## NiAl (space group Pmmn), (001) slab, 5.1-Å-thick slab
r²SCAN results
remark: doubtful: it includes the strain energy of another functional's geometry
γ_surf: 1.31 J m-2

## cubic inverse perovskite Ca3GeO
PBE results
cell length a: 4.736 angstrom
crystallographic density D_x: 3.265 g cm⁻³
average nearest-neighbour interatomic distance: 2.564 angstrom
mean O–neighbor distance (6 nearest neighbors): 2.368 angstrom
measured: a = 4.728 Å (diffraction)